First-principles data

Task: estimate the revPBE result for GaVCGe (R3m, rhombohedral).
Answer: calculated band gap 0.00 eV

Q: What does PBE+D3(BJ) give for WMoS2Se2 (P3m1, trigonal) (under biaxial strain of +0.5% in the (0001) plane)?
A: The lattice constant a is 3.227 Å, the lattice constant c is 12.37 Å, the density is 7.470 g/cm³, the mean distance to the nearest neighbour is 2.451 Å, the shortest distance from S to its first shell of neighbours is 2.407 Å and the longest distance from S to its first shell of neighbours is 2.415 Å.

Task: estimate the PBEsol result for AuCu3-type ScIn3 (Pm-3m).
Answer: volume 22.1 Å³/atom
In experiments on it, the volume is 22.18 Å³/atom (diffraction).

Task: estimate the r²SCAN+rVV10 result for Sb2Se2Te (R-3m, rhombohedral) (under biaxial strain of -1% in the (0001) plane).
Answer: volume 28.7 Å³/atom
Experiment gives unstrained Sb2Se2Te (R3m) a volume of 28.79 Å³/atom (diffraction).